First-principles data

r2SCAN+U gives Lu24Cu23AlO72 (space group P-1, No. 2) a formation energy of -2.3 eV per atom.

DFT (r2SCAN) gives HgBe2Se3 (space group Cmc2_1, No. 36) (no spin) a formation energy of -0.7 eV per atom.

DFT (r2SCAN) predicts that NiRh18Zn10B8 (space group P4/mbm, No. 127) has a formation energy of -0.4 eV per atom.

DFT (r2SCAN) predicts that CuHf15O32 (space group P1, No. 1) has a formation energy of -3.5 eV per atom.

DFT (r2SCAN) predicts that Ta11O2 (space group P1, No. 1) has a formation energy of -0.6 eV per atom.

DFT (r2SCAN) predicts that Sc3S (space group Cmcm, No. 63) has a formation energy of -1.0 eV per atom.

r2SCAN+rVV10 predicts that NH4CdCl3-type RbPbI3 has a formation energy of -1.2 eV per atom.

DFT (r2SCAN) predicts that Ir8B (space group Fm-3m, No. 225) (no spin) has a formation energy of 0.1 eV per atom.

HSE06+D3 gives In7GaSb24S48 (space group Cm, No. 8) a formation energy of -0.3 eV per atom.

HSE06+D3 predicts that HgGa4Sb4Te (space group Pmn2_1, No. 31) has a formation energy of -0.2 eV per atom.

DFT (r2SCAN) predicts that Zr5Co4Ni (space group C2/m, No. 12) has a formation energy of -0.3 eV per atom.

DFT (r2SCAN) gives Zr3Ga3Al (space group Cmcm, No. 63) a formation energy of -0.6 eV per atom.

hybrid DFT (HSE06) gives CaNb4O6 (space group P4/mmm) a formation energy of -2.4 eV per atom.

r2SCAN+rVV10 gives half-Heusler MgNiSb a formation energy of -0.4 eV per atom.

DFT (r2SCAN) gives Zn2Ta2O7 (space group Fd-3m, No. 227) a formation energy of -2.4 eV per atom.

DFT (r2SCAN) gives CaNiSi2O6 (space group C2/c, No. 15) a formation energy of -2.8 eV per atom.

DFT (r2SCAN) predicts that BaAuGa (space group P213) has a formation energy of -0.7 eV per atom.

DFT (r2SCAN) predicts that La2OSe2 (space group P2_1/c, No. 14) has a formation energy of -2.9 eV per atom.

DFT (r2SCAN) predicts that MgHg2Te3 (space group Cc, No. 9) has a formation energy of -0.5 eV per atom.

As measured, CaWO4 (I41/a) has a formation enthalpy of -1645 kJ/mol (298 K, Barin's thermochemical tables). DFT (r2SCAN) predicts that CaWO4 (space group P2/c, No. 13) has a formation energy of -2.8 eV per atom.

DFT (r2SCAN) predicts that LaRhIn2 (space group Cmcm) has a formation energy of -0.8 eV per atom.

r2SCAN+rVV10 predicts that ordered In2Se0.5S2.5 (space group Pmmn, No. 59) has a formation energy of -0.7 eV per atom.

When KAlSiO4 (kaliophilite) is measured, the formation enthalpy is -2121.3 kJ/mol (298 K). r2SCAN+rVV10 predicts that kalsilite KAlSiO4 (space group P31c, No. 159) has a formation energy of -3.1 eV per atom.

r2SCAN+rVV10 predicts that HfTe3 (space group Cmcm, No. 63) has a formation energy of -0.5 eV per atom.

r2SCAN+rVV10 predicts that CdSnSbP (space group I2_12_12_1, No. 24) has a formation energy of -0.1 eV per atom.

DFT (r2SCAN) predicts that hexagonal Mn3Ge has a formation energy of -0.1 eV per atom.

r2SCAN+rVV10 gives Li2CdSb (space group Fm-3m, No. 225) a formation energy of -0.4 eV per atom.

DFT (r2SCAN) predicts that HfTaCN (space group P4/mmm, No. 123) has a formation energy of -1.2 eV per atom.

hybrid DFT (HSE06) gives davidlloydite (Zn3(AsO4)2·4H2O) a formation energy of -1.3 eV per atom.

DFT (r2SCAN) gives Ni5Pd (space group Cmmm) a formation energy of 0.0 eV per atom.

DFT (r2SCAN) gives Pd3Cu2 (space group P4/mmm, No. 123) a formation energy of -0.1 eV per atom.

HSEsol gives Hf3ZrO8 (space group I-42m) a formation energy of -3.7 eV per atom.